DFT results

1. Mg3VN3 (space group Cmcm, no. 63): PET-OMAD-S (machine-learned potential) lowest zone-center optical phonon frequency (negative if imaginary) 56.36 cm⁻¹
2. lead(II) titanate (PbTiO3) (space group P4mm, no. 99): GLLB-SC directionally averaged hole effective mass (harmonic mean) 0.559 m₀
3. Ge3Sn (space group P-4m2, no. 115), -2% equibiaxial strain in (100): MACE-MPA-0 (machine-learned potential) strain-induced change in total energy 6.909 meV/atom, average in-plane stress (σxx + σyy)/2 (tensile > 0) -2.174 GPa
4. BiSb3S3Te3, sheet, +1.5% biaxial strain in its plane: PET-OMat-S+D3(BJ) (machine-learned potential) strain-induced change in total energy 2.838 meV/atom, avg. in-plane σ2D (tension > 0) 1.008 N/m
5. bcc strontium, +1.6% (001) biaxial strain, out-of-plane dimension fixed: PBE density of states within about 0.2 eV of the Fermi energy 1.211 states/eV per atom
6. Sc2InBN4 (space group P2/m, no. 10): PET-MAD-S 1.6 (machine-learned potential) (remark: without LO-TO splitting) highest Γ-point phonon frequency 1564 cm⁻¹
7. hexagonal BaZrSe3 (space group P63/mmc), at 1 GPa: PBE lowest zone-center optical phonon frequency (negative if imaginary) -47.71 cm⁻¹
8. WReS4, 2D sheet, biaxial strain ε∥ = +2%: PBE density of states within about 0.2 eV of the Fermi energy 0.551 states/eV per atom, strain-induced change in total energy 6.133 meV/atom, avg. in-plane σ2D (tension > 0) 1.489 N/m
9. strontium zirconium trioxide (SrZrO3) (space group P4mm, no. 99): r2SCAN calculated band gap Eg 3.89 eV
10. Al2AsP (space group P3m1): mBJ calculated minimum direct energy gap 2.636 eV
11. fcc Ir (space group Fm-3m): PBEsol density 22.70 g cm⁻³, average distance from each atom to its closest neighbor 2.709 Å, lattice parameter along the a axis 3.831 Å, average distance from the Ir site to its 12 nearest neighbors 2.709 Å; vs experiment: density 22.5 g/cm³ (given as specific gravity), a = 3.837 Å (fcc, synchrotron powder XRD)
12. Mg2GePBr3 (space group P4/mmm, no. 123), in the Mg2SnPBr3 lattice: LAK (remark: doubtful) density of states within about 0.2 eV of the Fermi energy 0.081 states/eV per atom